{"compound": "Sc4C3", "space_group": "I-43d", "method": "the RPA on formation and cohesion (on PBEsol's orbitals)", "ΔEf^RPA [eV/atom]": -0.65, "RPA cohesive energy [eV/atom]": 5.70}
{"compound": "GaLa2O6Sc", "space_group": "R-3", "method": "the RPA on formation and cohesion (on PBEsol's orbitals)", "ΔEf^RPA [eV/atom]": -3.32}
{"compound": "B8 AlAs", "method": "the RPA on formation and cohesion (on PBEsol's orbitals)", "remark": "from grey As", "ΔEf^RPA [eV/atom]": -0.34, "expt.": "AlAs (F-43m): formation enthalpy = -120 kJ/mol, or -0.6 eV/atom"}
{"compound": "Si2Sr", "space_group": "P-3m1", "method": "the RPA on formation and cohesion (on PBEsol's orbitals)", "ΔEf^RPA [eV/atom]": -0.37, "RPA cohesive energy [eV/atom]": 3.77, "expt.": "Si2Sr (I41/amd): formation enthalpy = -120.9 kJ/mol (298 K, Knudsen effusion mass spectrometry and weight loss)"}
{"compound": "LaPt2Al2", "space_group": "I4/mmm", "method": "the RPA on formation and cohesion (on PBEsol's orbitals)", "ΔEf^RPA [eV/atom]": -1.13}
{"compound": "MgIrZn2", "space_group": "I4/mmm", "method": "the RPA on formation and cohesion (on PBEsol's orbitals)", "ΔEf^RPA [eV/atom]": -0.30}
{"compound": "S4Sn", "space_group": "P-1", "method": "the RPA on formation and cohesion (on PBEsol's orbitals)", "remark": "from white Sn", "ΔEf^RPA [eV/atom]": -0.28}
{"compound": "Sc2ZnGa", "space_group": "P4/mmm", "method": "the RPA on formation and cohesion (on PBEsol's orbitals)", "ΔEf^RPA [eV/atom]": -0.51, "RPA cohesive energy [eV/atom]": 3.26}
{"compound": "CeLi2N2", "space_group": "P-3m1", "method": "the RPA on formation and cohesion (on PBEsol's orbitals)", "ΔEf^RPA [eV/atom]": -1.05}
{"compound": "Li8SnSi", "space_group": "I41/a", "method": "the RPA on formation and cohesion (on r2SCAN's orbitals)", "remark": "from white Sn", "ΔEf^RPA [eV/atom]": -0.30}
{"compound": "PtSc2Si", "space_group": "Amm2", "method": "the RPA on formation and cohesion (on PBEsol's orbitals)", "ΔEf^RPA [eV/atom]": -1.03}
{"compound": "CsHS", "space_group": "Pnma", "method": "the RPA on formation and cohesion (on PBEsol's orbitals)", "ΔEf^RPA [eV/atom]": -0.95, "RPA cohesive energy [eV/atom]": 2.84, "expt.": "CsHS (Pm-3m): formation enthalpy = -263.2 kJ/mol"}
{"compound": "half-Heusler PtSbSc", "method": "the RPA on formation and cohesion (on PBE's orbitals)", "ΔEf^RPA [eV/atom]": -1.24}
{"compound": "KP2Rh2", "space_group": "I4/mmm", "method": "the RPA on formation and cohesion (on PBEsol's orbitals)", "ΔEf^RPA [eV/atom]": -0.69, "RPA cohesive energy [eV/atom]": 4.37}
{"compound": "LaPtZn2", "space_group": "Cmcm", "method": "the RPA on formation and cohesion (on PBEsol's orbitals)", "ΔEf^RPA [eV/atom]": -0.69}
{"compound": "HNZr2", "space_group": "P3m1", "method": "the RPA on formation and cohesion (on PBE's orbitals)", "ΔEf^RPA [eV/atom]": -1.21, "RPA cohesive energy [eV/atom]": 5.94}
{"compound": "Cs4BSe2I3", "space_group": "C2/m", "method": "the RPA on formation and cohesion (on PBEsol's orbitals)", "ΔEf^RPA [eV/atom]": -1.37, "RPA cohesive energy [eV/atom]": 2.95}
{"compound": "NiAs-type CoSb", "method": "the RPA on formation and cohesion (on PBEsol's orbitals)", "remark": "from ferromagnetic hcp Co", "ΔEf^RPA [eV/atom]": -0.17, "expt.": "formation enthalpy = -42 kJ/mol"}
{"compound": "BaH8Os", "space_group": "I-4m2", "method": "the RPA on formation and cohesion (on PBE's orbitals)", "ΔEf^RPA [eV/atom]": -0.28, "RPA cohesive energy [eV/atom]": 3.15}
{"compound": "CuAu-type IrNb", "method": "the RPA on formation and cohesion (on PBEsol's orbitals)", "ΔEf^RPA [eV/atom]": -0.58}
{"compound": "CaCdF4", "space_group": "P4/mmm", "method": "the RPA on formation and cohesion (on PBEsol's orbitals)", "ΔEf^RPA [eV/atom]": -3.21, "RPA cohesive energy [eV/atom]": 4.02}
{"compound": "LiPt", "space_group": "R-3m", "method": "the RPA on formation and cohesion (on PBEsol's orbitals)", "ΔEf^RPA [eV/atom]": -0.58}
{"compound": "Cl6Li2Zr", "space_group": "R-3", "method": "the RPA on formation and cohesion (on PBEsol's orbitals)", "remark": "from hcp Zr", "ΔEf^RPA [eV/atom]": -2.02}
{"compound": "HP-LaPtSn", "method": "the RPA on formation and cohesion (on PBEsol's orbitals)", "remark": "from white Sn", "ΔEf^RPA [eV/atom]": -1.13}
{"compound": "elpasolite F6K2LiSc", "method": "the RPA on formation and cohesion (on PBEsol's orbitals)", "ΔEf^RPA [eV/atom]": -3.51, "RPA cohesive energy [eV/atom]": 4.54}
{"compound": "chalcopyrite MgP2Si", "method": "the RPA on formation and cohesion (on PBEsol's orbitals)", "ΔEf^RPA [eV/atom]": -0.52, "RPA cohesive energy [eV/atom]": 3.63}
{"compound": "SSeZr", "space_group": "P2_1/m", "method": "the RPA on formation and cohesion (on PBEsol's orbitals)", "remark": "from hcp Zr", "ΔEf^RPA [eV/atom]": -1.60}
{"compound": "N2SiSr", "space_group": "I-42d", "method": "the RPA on formation and cohesion (on PBEsol's orbitals)", "ΔEf^RPA [eV/atom]": -1.22, "RPA cohesive energy [eV/atom]": 5.09}
{"compound": "Be5Rh4", "space_group": "P-31m", "method": "the RPA on formation and cohesion (on PBEsol's orbitals)", "ΔEf^RPA [eV/atom]": -0.60, "RPA cohesive energy [eV/atom]": 4.78}
{"compound": "LaAuSn", "space_group": "P63/mmc", "method": "the RPA on formation and cohesion (on PBEsol's orbitals)", "remark": "from white Sn", "ΔEf^RPA [eV/atom]": -0.88}
{"compound": "AsSbY2", "space_group": "P6_3/mmc", "method": "the RPA on formation and cohesion (on PBEsol's orbitals)", "ΔEf^RPA [eV/atom]": -1.48, "RPA cohesive energy [eV/atom]": 4.88}
{"compound": "In4Sr", "space_group": "I4/mmm", "method": "the RPA on formation and cohesion (on PBEsol's orbitals)", "remark": "from fcc In", "ΔEf^RPA [eV/atom]": -0.30}